First-principles data

AgCuCdGeSe4 [I-4]
functional: GGA-PBEsol
remark: doubtful
Tr(κL)/3 at 300 K: 1.662 W/m-K
κL perpendicular to c at 300 K: 1.767 W/m-K
lattice contribution to the c-axis thermal conductivity at 300 K: 1.452 W/m-K
average κL at 300 K (isotopically pure): 1.670 W/m-K

c-boron nitride
functional: r²SCAN
Tr(κL)/3 at 300 K: 832.2 W/m-K
average κL at 300 K (isotopically pure): 1851 W/m-K
experiment: thermal conductivity = 760 W/(m K) (cubic, 300 K)

ordered Cd0.5Zn0.5Te [Pmn2_1]
functional: PET-MAD-S 1.6 (machine-learned potential)
Tr(κL)/3 at 300 K: 4.893 W/m-K
average κL at 300 K (isotopically pure): 4.991 W/m-K
experiment: Cd0.5Zn0.5Te (alloy, F-43m): thermal conductivity = 2.473 W/(m K) (295 K, photopyroelectric diffusivity and effusivity)

InS (indium monosulfide) [Pnnm]
functional: r²SCAN
Tr(κL)/3 at 300 K: 6.293 W/m-K
average κL at 300 K (isotopically pure): 6.308 W/m-K

gamma-magnesium orthogermanate
functional: PET-OMAD-S (machine-learned potential)
Tr(κL)/3 at 300 K: 31.77 W/m-K
average κL at 300 K (isotopically pure): 33.22 W/m-K

Si [Ia-3]
functional: PET-MAD-S 1.6 (machine-learned potential)
remark: metallic, and in good metals electrons carry most of the heat; the lattice part leaves out scattering by electrons, so may be too high
Tr(κL)/3 at 300 K: 37.24 W/m-K
average κL at 300 K (isotopically pure): 38.48 W/m-K
experiment: thermal conductivity = 20 W/(m K) (polycrystal, 300 K, measured total)

Al6Mg2CaC6 [P-31m]
functional: PET-MAD-S 1.6 (machine-learned potential)
Tr(κL)/3 at 300 K: 12.49 W/m-K
κL perpendicular to c at 300 K: 14.21 W/m-K
lattice contribution to the c-axis thermal conductivity at 300 K: 9.059 W/m-K
average κL at 300 K (isotopically pure): 12.70 W/m-K

GaN (gallium nitride) [P4_2/mnm], at a pressure of 4 GPa
functional: r²SCAN
Tr(κL)/3 at 300 K: 157.3 W/m-K
κL perpendicular to c at 300 K: 142.4 W/m-K
lattice contribution to the c-axis thermal conductivity at 300 K: 187.1 W/m-K
average κL at 300 K (isotopically pure): 171.4 W/m-K
experiment: GaN (P63mc): thermal conductivity = 2 W/(cm K) (single crystal, 1e+18 carriers per cm³, in the basal plane, 298 K, n-type, laser flash); GaN (wurtzite, P63mc) at ambient pressure: thermal conductivity = 2 W/(cm K), thermal conductivity = 225 W/(m K) (along c, low defect density, natural isotopes)

2H-CuScO2, [0001]–[11-20] shear strain: +3.38%
functional: GGA-PBEsol
remark: doubtful: differences from other cells or methods may come from unequal k-meshes, smearings or other settings
Tr(κL)/3 at 300 K: 17.55 W/m-K
κL perpendicular to c at 300 K: 15.46 W/m-K
lattice contribution to the c-axis thermal conductivity at 300 K: 21.73 W/m-K
average κL at 300 K (isotopically pure): 17.89 W/m-K

Mg2SrAsP [P3m1], superlattice with 3/3 periodicity
functional: PET-MAD-S 1.6 (machine-learned potential)
Tr(κL)/3 at 300 K: 5.249 W/m-K
κL perpendicular to c at 300 K: 6.159 W/m-K
lattice contribution to the c-axis thermal conductivity at 300 K: 3.429 W/m-K
average κL at 300 K (isotopically pure): 5.307 W/m-K

wurtzite aluminum arsenide, +2.4% strain applied along the [0001] axis
functional: PET-MAD-S 1.6 (machine-learned potential)
Tr(κL)/3 at 300 K: 83.53 W/m-K
κL perpendicular to c at 300 K: 82.95 W/m-K
lattice contribution to the c-axis thermal conductivity at 300 K: 84.69 W/m-K
average κL at 300 K (isotopically pure): 83.53 W/m-K
experiment: unstrained AlAs (F-43m): thermal conductivity = 0.8 W/(cm K) (300 K), thermal conductivity = 0.91 W/(cm K)

ordered Sn0.4Si0.6 [C2/m]
functional: PET-OMat-S (machine-learned potential)
Tr(κL)/3 at 300 K: 19.38 W/m-K
average κL at 300 K (isotopically pure): 20.46 W/m-K

LaTeF [R-3m]
functional: r²SCAN
Tr(κL)/3 at 300 K: 2.452 W/m-K
κL perpendicular to c at 300 K: 2.677 W/m-K
lattice contribution to the c-axis thermal conductivity at 300 K: 2.002 W/m-K
average κL at 300 K (isotopically pure): 2.463 W/m-K

CdMg2O3 [P-3m1], at a pressure of 2 GPa
functional: PET-OMat-S (machine-learned potential)
Tr(κL)/3 at 300 K: 8.470 W/m-K
κL perpendicular to c at 300 K: 9.420 W/m-K
lattice contribution to the c-axis thermal conductivity at 300 K: 6.569 W/m-K
average κL at 300 K (isotopically pure): 8.713 W/m-K

ordered MgS0.5Te0.5 [R3m], +3% (0001) biaxial strain
functional: PET-MAD-S 1.6 (machine-learned potential)
Tr(κL)/3 at 300 K: 10.50 W/m-K
κL perpendicular to c at 300 K: 11.39 W/m-K
lattice contribution to the c-axis thermal conductivity at 300 K: 8.710 W/m-K
average κL at 300 K (isotopically pure): 11.09 W/m-K

antifluorite Na2S [Fm-3m]
functional: GGA-PBEsol
Tr(κL)/3 at 300 K: 6.156 W/m-K
average κL at 300 K (isotopically pure): 6.174 W/m-K

TlBiS2 (thallium bismuth sulfide) [R-3m], at a pressure of 0.5 GPa
functional: GGA-PBEsol
remark: doubtful
Tr(κL)/3 at 300 K: 1.487 W/m-K
κL perpendicular to c at 300 K: 1.596 W/m-K
lattice contribution to the c-axis thermal conductivity at 300 K: 1.269 W/m-K
average κL at 300 K (isotopically pure): 1.488 W/m-K
experiment: TlBiS2 (R-3m) at ambient pressure: thermal conductivity = 0.875 W/(m K) (300 K)

Al2GaScN4 [P3m1], +1% strain applied along the [0001] axis
functional: PET-OMat-S (machine-learned potential)
Tr(κL)/3 at 300 K: 66.66 W/m-K
κL perpendicular to c at 300 K: 84.44 W/m-K
lattice contribution to the c-axis thermal conductivity at 300 K: 31.09 W/m-K
average κL at 300 K (isotopically pure): 68.07 W/m-K

Al3InP2As2 [Amm2], +1.2% strain applied along the [100] axis
functional: PET-OMat-S (machine-learned potential)
Tr(κL)/3 at 300 K: 21.96 W/m-K
average κL at 300 K (isotopically pure): 22.00 W/m-K

CaCd3F8 [Pm-3m]
functional: PET-OMAD-S (machine-learned potential)
Tr(κL)/3 at 300 K: 2.972 W/m-K
average κL at 300 K (isotopically pure): 2.977 W/m-K

ordered In0.75Ga0.25As [R3m]
functional: PET-OMat-S (machine-learned potential)
Tr(κL)/3 at 300 K: 12.90 W/m-K
κL perpendicular to c at 300 K: 13.34 W/m-K
average κL at 300 K (isotopically pure): 12.94 W/m-K
experiment: In0.75Ga0.25As (alloy, F-43m): thermal conductivity = 0.08 W/(cm K) (polycrystal, 300 K)

ordered GaAs0.5P0.5 [P-4m2], superlattice with 4/4 periodicity
functional: r²SCAN
Tr(κL)/3 at 300 K: 31.93 W/m-K
κL perpendicular to c at 300 K: 35.85 W/m-K
lattice contribution to the c-axis thermal conductivity at 300 K: 24.09 W/m-K
average κL at 300 K (isotopically pure): 32.86 W/m-K
experiment: GaAs0.5P0.5 (alloy, F-43m): thermal conductivity = 0.14 W/(cm K) (polycrystal, 273 K, Te-, Se- or Si-doped, n = 2-4e18 cm-3)

Zn2MgO3 [I-4m2]
functional: PET-OMat-S (machine-learned potential)
Tr(κL)/3 at 300 K: 31.07 W/m-K
κL perpendicular to c at 300 K: 34.14 W/m-K
average κL at 300 K (isotopically pure): 33.29 W/m-K

BaZrN2 [P4/nmm]
functional: PET-OMat-S (machine-learned potential)
Tr(κL)/3 at 300 K: 3.222 W/m-K
κL perpendicular to c at 300 K: 3.812 W/m-K
lattice contribution to the c-axis thermal conductivity at 300 K: 2.041 W/m-K
average κL at 300 K (isotopically pure): 3.234 W/m-K

GaAl6BN8 [F-43m], at 1.5 GPa
functional: PET-MAD-S 1.6 (machine-learned potential)
Tr(κL)/3 at 300 K: 43.12 W/m-K
average κL at 300 K (isotopically pure): 44.25 W/m-K

PNO [Cc], +3% (001) biaxial strain
functional: PET-OMAD-S (machine-learned potential)
Tr(κL)/3 at 300 K: 30.28 W/m-K
average κL at 300 K (isotopically pure): 30.31 W/m-K

CuAlSe2 (copper aluminum diselenide) [P4_2/m]
functional: r²SCAN
remark: doubtful
Tr(κL)/3 at 300 K: 2.015 W/m-K
κL perpendicular to c at 300 K: 1.201 W/m-K
lattice contribution to the c-axis thermal conductivity at 300 K: 3.644 W/m-K
average κL at 300 K (isotopically pure): 2.035 W/m-K

ScRbO2 [R-3m]
functional: PET-OMAD-S (machine-learned potential)
Tr(κL)/3 at 300 K: 7.348 W/m-K
κL perpendicular to c at 300 K: 8.244 W/m-K
lattice contribution to the c-axis thermal conductivity at 300 K: 5.558 W/m-K
average κL at 300 K (isotopically pure): 7.391 W/m-K

anatase hafnia, at a pressure of 3 GPa
functional: GGA-PBEsol
remark: doubtful: two programs disagree under PBEsol
Tr(κL)/3 at 300 K: 14.70 W/m-K
κL perpendicular to c at 300 K: 18.75 W/m-K
lattice contribution to the c-axis thermal conductivity at 300 K: 6.584 W/m-K
average κL at 300 K (isotopically pure): 14.74 W/m-K
experiment: HfO2 (monoclinic, P21/c) at ambient pressure: thermal conductivity = 1.14 W/(m K), thermal conductivity = 1.67 W/(m K) (311 K)

ordered Sc0.75In0.25N [Pm-3m], at a pressure of 1.5 GPa
functional: PET-OMat-S (machine-learned potential)
Tr(κL)/3 at 300 K: 15.68 W/m-K
average κL at 300 K (isotopically pure): 15.69 W/m-K

AlGaN2 [P4/nmm], 2 + 2 superlattice
functional: PET-OMAD-S+D3(BJ) (machine-learned potential)
Tr(κL)/3 at 300 K: 20.16 W/m-K
κL perpendicular to c at 300 K: 21.50 W/m-K
lattice contribution to the c-axis thermal conductivity at 300 K: 17.46 W/m-K
average κL at 300 K (isotopically pure): 20.29 W/m-K

CaO2 (calcium peroxide) [Immm], -2.25% (100) biaxial strain
functional: PET-OMat-S (machine-learned potential)
Tr(κL)/3 at 300 K: 13.80 W/m-K
average κL at 300 K (isotopically pure): 13.95 W/m-K